{"formula": "monoclinic Fe3Co2Pt4", "sg": "C2/m", "xc": "r²SCAN", "volume per atom [Å3/atom]": 13.5}
{"formula": "hexagonal GdZnGe", "sg": "P63/mmc", "xc": "r²SCAN", "volume per atom [Å3/atom]": 20.6}
{"formula": "tetragonal AlAsS4", "sg": "P-42c", "xc": "r2SCAN+rVV10", "volume per atom [Å3/atom]": 25.1}
{"formula": "Cu3Au-type PdAu3", "xc": "r²SCAN", "volume per atom [Å3/atom]": 16.8}
{"formula": "trigonal ScTiSbO6", "sg": "P-31c", "xc": "r²SCAN", "volume per atom [Å3/atom]": 11.4}
{"formula": "trigonal Ca2Tl2N", "sg": "P-3m1", "xc": "r²SCAN", "volume per atom [Å3/atom]": 23.6}
{"formula": "triclinic C13H6F5N", "sg": "P-1", "xc": "r2SCAN+rVV10", "volume per atom [Å3/atom]": 10.1}
{"formula": "Y3ZnSi2", "sg": "Pnma", "xc": "r²SCAN", "volume per atom [Å3/atom]": 22.7}
{"formula": "monoclinic Cs2CeI4Cl2", "sg": "C2/m", "xc": "r2SCAN+rVV10", "volume per atom [Å3/atom]": 41.3}
{"formula": "C4H12N6O4S2", "sg": "C2/c", "xc": "r2SCAN+rVV10", "volume per atom [Å3/atom]": 9.5, "observed": "volume 10.26 Å³/atom (293 K, diffraction)"}
{"formula": "monoclinic CuPt2Se4", "sg": "P2/m", "xc": "r²SCAN", "volume per atom [Å3/atom]": 20.7}
{"formula": "trigonal KYZnCl6", "sg": "P-31c", "xc": "r2SCAN+rVV10", "volume per atom [Å3/atom]": 28.0}
{"formula": "orthorhombic CsLaI4", "sg": "Cmc21", "xc": "r2SCAN+rVV10", "volume per atom [Å3/atom]": 50.3}
{"formula": "CsCo2PdBr8", "sg": "R-3", "xc": "r2SCAN+U+rVV10", "volume per atom [Å3/atom]": 29.4}
{"formula": "monoclinic Li2IrO4", "sg": "C2/m", "xc": "r²SCAN", "volume per atom [Å3/atom]": 11.0}
{"formula": "C16H12F5NO2", "sg": "P21", "xc": "r2SCAN+rVV10", "volume per atom [Å3/atom]": 9.7}
{"formula": "hexagonal MnO2", "sg": "P63mc", "xc": "r2SCAN+U+rVV10", "volume per atom [Å3/atom]": 10.4, "observed": "MnO2 (P42/mnm): volume 9.30 Å³/atom (diffraction)"}
{"formula": "tetragonal Ag3BiO3", "sg": "I41", "xc": "r²SCAN", "volume per atom [Å3/atom]": 16.0, "observed": "volume 15.83 Å³/atom (diffraction)"}
{"formula": "Y3Pd2Ga4", "sg": "C2/m", "xc": "r²SCAN", "volume per atom [Å3/atom]": 20.4}
{"formula": "monoclinic AgGaGe2Se6", "sg": "Cc", "xc": "r2SCAN+rVV10", "volume per atom [Å3/atom]": 26.4}
{"formula": "tetragonal Sr5Rh2Ag", "sg": "I4/mcm", "xc": "r²SCAN", "volume per atom [Å3/atom]": 31.7}
{"formula": "orthorhombic Os2Si3", "sg": "Pbcn", "xc": "r²SCAN", "volume per atom [Å3/atom]": 14.0, "observed": "volume 13.74 Å³/atom (diffraction)"}
{"formula": "rhombohedral Ba3LaZnWReO12", "sg": "R3m", "xc": "r²SCAN", "volume per atom [Å3/atom]": 13.5}
{"formula": "monoclinic Ca2Co2As2N", "sg": "C2/m", "xc": "r²SCAN", "volume per atom [Å3/atom]": 16.9}
{"formula": "tetragonal Nb2Ni9Cu", "sg": "P4/mmm", "xc": "r²SCAN", "volume per atom [Å3/atom]": 11.6}
{"formula": "orthorhombic ScIrH3", "sg": "Cmcm", "xc": "r²SCAN", "volume per atom [Å3/atom]": 8.8}
{"formula": "monoclinic LiPaTa2O8", "sg": "C2/m", "xc": "r²SCAN", "volume per atom [Å3/atom]": 12.7}
{"formula": "cubic YAu4Bi", "sg": "F-43m", "xc": "r²SCAN", "volume per atom [Å3/atom]": 21.2}
{"formula": "monoclinic Rh3IrPt4", "sg": "C2/m", "xc": "r²SCAN", "volume per atom [Å3/atom]": 14.6}
{"formula": "Cs2Ag2NpTe4", "sg": "C2/m", "xc": "r2SCAN+rVV10", "volume per atom [Å3/atom]": 35.0}
{"formula": "orthorhombic K2UAs2O9", "sg": "Pmmn", "xc": "r²SCAN", "volume per atom [Å3/atom]": 16.8}
{"formula": "monoclinic Ca4NiGa", "sg": "C2/c", "xc": "r²SCAN", "volume per atom [Å3/atom]": 29.1}